First-principles data

Hf2Ta3MoC6 (P-3m1) | DFT-LDA | density of electronic states g(E) within roughly 0.4 eV on either side of the Fermi level 0.337 states/eV per atom
InHCl (I4/mmm), at 4 GPa | DFT-LDA | lowest zone-centre optic mode frequency (negative when imaginary) 40.31 cm⁻¹
Ca₂MgSe₃ (P-3m1) | DFT (PBEsol) | E_form -1.8 eV per atom
HfTi2SiC4 (P3m1), +1.6% biaxial strain in the (0001) plane, other dimensions held | r2SCAN meta-GGA (remark: without LO-TO splitting) | highest optical phonon frequency at Γ 804 cm⁻¹
Cs₂LiAlCl₆ (Fm-3m) | vdW-DF-cx | mean atomic volume 25 Å3/atom
CsRb₂TaSe₄ (I-42m) | DFT (PBEsol) | mean atomic volume 36 Å3/atom
Co₂Sn₃ (P-3m1), using the Co₂In₃ cell parameters | r2SCAN meta-GGA (remark: without LO-TO splitting) | highest optical phonon frequency at Γ 201 cm⁻¹
InFeB2O6 (R-3) | MACE-MPA-0 (machine-learned potential) (remark: not the ground state) | elastic stiffness constant C44 61.01 GPa | Poisson's ratio from the Hill-averaged bulk and shear moduli 0.289 | aggregate compressional wave velocity V_P 7.261 km/s | polycrystalline transverse sound velocity 3.957 km/s | θ_D from elastic constants 609.3 K
SnReS4 (R3m) | vdW-DF3-opt1 | mean atomic volume 20 Å3/atom
CaAg₃Ge (P4mm) | DFT (PBEsol) | electrical resistivity at 300 K 23 uOhm cm
monoclinic tungsten diphosphide | vdW-DF | calculated bandgap 0.0 eV [measured: WP2 (Cmc21): band gap = 0 eV (a metal, no gap)]
NbCu₃ (P4/mmm) | r2SCAN meta-GGA | E_form 0.1 eV per atom
LuNiZn₄ (P-6m2) | r2SCAN meta-GGA | density of electronic states g(E) within roughly 0.2 eV on either side of the Fermi level 0.462 states/eV per atom | polarization-averaged intraband plasma energy 4.855 eV | intraband plasma frequency ω_p (E ∥ ab) 4.497 eV | c-axis Drude plasma frequency 5.502 eV | ρ × λ (directional average) 12.43 10⁻¹⁶ Ω m² | (ρλ)_ab 13.76 10⁻¹⁶ Ω m²
PtAgCu (I4mm) | r²SCAN+SOC | density of electronic states g(E) within roughly 0.2 eV on either side of the Fermi level 0.420 states/eV per atom
Sc2InGaN4 (Cmmm) | r2SCAN meta-GGA | θ_D from elastic constants 685.8 K
ScLa₂ (I4/mmm) | DFT-LDA | density of electronic states g(E) within roughly 0.2 eV on either side of the Fermi level 1.742 states/eV per atom
ordered CsSnBr₀.₂₅Cl₂.₇₅ (Pm) | HSE06 hybrid DFT | E_form -1.5 eV per atom
CdZn2S2Se (Imm2) | PET-OMat-S (machine-learned potential) | mean atomic volume 23 Å3/atom
Mg₃VO₄ (P2/c) | HSE06+BSE | binding energy of the lowest zero-momentum exciton 3.128 eV
ordered In₀.₂₅Ga₀.₇₅Te₀.₇₅S₀.₂₅ (P3m1) | PET-OMAD-S+D3(BJ) (machine-learned potential) | E_form -0.3 eV per atom
ordered LiTlS₀.₅Se₁.₅ (C2) | MACE-MPA-0+D3(BJ) (machine-learned potential) | mean atomic volume 26 Å3/atom
MgHfPd2 (P4/mmm) | HSE06 hybrid DFT | density of electronic states g(E) within roughly 0.2 eV on either side of the Fermi level 0.414 states/eV per atom | average v_F 7.795 10⁵ m/s
ScBiO₄ (P2/c) | r2SCAN meta-GGA (remark: without LO-TO splitting) | highest optical phonon frequency at Γ 674 cm⁻¹
Hg5S4Te (I-4) | Stillinger-Weber (force field) | mean atomic volume 27 Å3/atom